First-principles data

Within HSE06, monoclinic ZnN2H4Te in P21 is found to have a lattice constant a of 4.220 Å, a lattice constant b of 6.985 Å and a lattice constant c of 7.659 Å. When it is measured, a = 4.222, b = 6.906, c = 7.303 Å (powder, X-ray diffraction, on the paper's own axes). A neutral Ni vacancy in orthorhombic Ti2CoNiSi2 in Pmc21 (24-atom cell) was studied in r2SCAN, where its mean outward shift of the defect site's first shell of neighbours equals -0.104 Å and its largest shift of a host atom equals 0.164 Å. Within r2SCAN, a neutral W vacancy in WMo5N3 in P3m1 (36-atom cell, from the pure elements) is found to have a defect formation energy of 1.76 eV. tetragonal Rh2MoO6 in P42/mnm was studied in PET-OMat-S (machine-learned potential), where its volume equals 11.0 Å³/atom. Experimentally, it has a volume of 10.68 Å³/atom (diffraction). Within r2SCAN, a trigonal RhPd2In6(11-20) slab in P-3m1 (6.7 Å film) is found to have a surface energy of 0.94 J/m2. Within HSE06, the (001) surface of LuNiAl2 in Cmcm (13.5 Å film) is found to have a work function of 4.00 eV. A Si-for-Ge substitution in orthorhombic Pt2PdGe in Fmmm (1 in 8) was studied in r2SCAN, where its lattice constant a equals 7.706 Å, its lattice constant b equals 7.776 Å, its lattice constant c equals 8.025 Å, its mean distance from the doped site to its 12 nearest neighbours equals 2.757 Å and its change in volume per atom equals -0.458 %. Within HSEsol, a neutral Ag-on-Au antisite (5-fold site) in La2Au3AgAl4 in P-4m2 (30-atom cell) is found to have a density of states within about 0.4 eV of the Fermi level of 0.440 states/eV per atom. A P-for-S substitution (next to 1 Cr and 2 Sb) in triclinic Sb2CrS6 in P-1 (1 in 24) was studied in HSE06, where its net spin moment of the cell equals 9.97 μB and its largest spin moment on one atom equals 3.007 μB. Y2Mo2O7 in Fd-3m was studied in r2SCAN, where its density of states within about 0.4 eV of the Fermi level equals 0.224 states/eV per atom, its spin polarisation near the Fermi level equals 99.98 % and its largest spin moment on one atom equals 1.324 μB. a rhombohedral Co3Al4(0001) slab in R-3m (12.8 Å film) was studied in HSE06 (remark: doubtful: it includes the strain energy of another functional's geometry), where its surface energy equals 1.83 J/m2. A 2D sheet of TaMo3S4Se4 was studied in vdW-DF-C09, where its density of states within about 0.4 eV of the Fermi level equals 0.332 states/eV per atom. Mn2IrCo2NiGa2 in P-4m2 was studied in MS1, where its density of states within about 0.4 eV of the Fermi level equals 0.439 states/eV per atom, its spin polarisation near the Fermi level equals 49.27 % and its largest spin moment on one atom equals 3.289 μB. Within PET-MAD-S 1.6+D3(BJ) (machine-learned potential), a 2D sheet of trigonal TeAsCl in P3m1 (3 layers) is found to have a cleavage energy of 0.54 J/m2. Within vdW-DF-cx, a neutral S vacancy (site 1 of 2) in monoclinic Zr2InS4 in P2/m (28-atom cell, from the pure elements) (remark: doubtful: it includes the strain energy of another functional's geometry) is found to have a defect formation energy of 4.08 eV. Within WC, a P-for-Se substitution (next to 1 Rh and 2 Sb) in a sheet of RhSbSe4 (1 in 24) is found to have a net spin moment of the cell of 1 μB and a largest spin moment on one atom of 0.173 μB. a monoclinic Rb2Cd2OSe2(010) slab in C2/m (4.3 Å film) was studied in r2SCAN, where its ionization energy equals 3.07 eV. Within r2SCAN, a monoclinic V2Mo2C3(001) slab in C2/m (5.1 Å film) is found to have a work function of 3.76 eV. Within PBEsol+U, a perovskite yttrium orthochromite(001) slab (10.4 Å film) (remark: not the ground state) is found to have a largest spin moment on one atom of 2.835 μB. an orthorhombic NbW2Mo4(100) slab in Fmmm (6.3 Å film) was studied in PBEsol, where its surface energy equals 3.74 J/m2. Within HSE06, the (001) surface of monoclinic aluminum orthoniobate (AlNbO4) in P2/c (7.3 Å film) is found to have a calculated smallest direct gap of 4.277 eV. Within PET-OMat-S (machine-learned potential), a neutral vanadium-on-Cr antisite in cubic VCr4Al in F-43m (24-atom cell, from the pure elements) is found to have a defect formation energy of 0.08 eV. The (010) surface of IrTe5 in C2/m (8.1 Å film) was studied in HSE06, where its work function equals 4.98 eV. Within r2SCAN, a rhombohedral Mg2Cd2Se3Te(11-20) slab in R3m (4.3 Å film) is found to have an ionization energy of 6.23 eV.